{"compound": "WSSe", "space_group": "Pm", "system": "-3.6% biaxial strain in the (001) plane", "method": "GFN1-xTB (tight binding)", "energy relative to the unstrained cell [meV/atom]": 34.24, "mean in-plane stress, positive in tension [GPa]": -9.154}
{"compound": "ordered GaAs0.75P0.25", "space_group": "No. 215", "system": "at the lattice parameters of Al4As3P", "method": "HSE06 hybrid DFT", "calculated smallest direct gap [eV]": 1.414, "experiment": "GaAs0.75P0.25 (alloy, F-43m): band gap 1.72 eV (film, photoluminescence)"}
{"compound": "YInN2", "space_group": "No. 156", "method": "DFT (PBEsol)", "energy of formation [eV/atom]": -0.88}
{"compound": "CaMn2Si4O12", "space_group": "No. 5", "method": "r²SCAN+rVV10", "remark": "doubtful: differences from other cells or methods may come from unequal k-meshes, smearings or other settings", "largest spin moment on one atom [μB]": 3.287}
{"compound": "Mn2NiAgSb2", "space_group": "No. 160", "method": "DFT (PBEsol)", "net moment [μB/atom]": 1.47}
{"compound": "YSc4In2N7", "space_group": "No. 8", "system": "+3.6% [010] uniaxial strain, lateral dimensions fixed", "method": "MACE-MPA-0+D3(BJ) (machine-learned potential)", "energy relative to the unstrained cell [meV/atom]": 17.49, "uniaxial stress, positive in tension [GPa]": 12.37}
{"compound": "VMoN2", "space_group": "No. 164", "system": "biaxially strained by +1.2% in the (0001) plane", "method": "DFT (PBEsol)", "lattice constant a [Å]": 2.816, "lattice constant c [Å]": 5.413, "density [g/cm³]": 7.814, "mean distance to the nearest neighbour [Å]": 2.091, "shortest distance from N to its first shell of neighbours [Å]": 2.066, "longest distance from N to its first shell of neighbours [Å]": 2.167}
{"compound": "ZrTi2N3", "space_group": "No. 12", "system": "biaxially strained by -1.2% in the (010) plane", "method": "r2SCAN meta-GGA", "longest distance from N to its first shell of neighbours [Å]": 2.246, "strain normal to the (010) plane [%]": 0.830}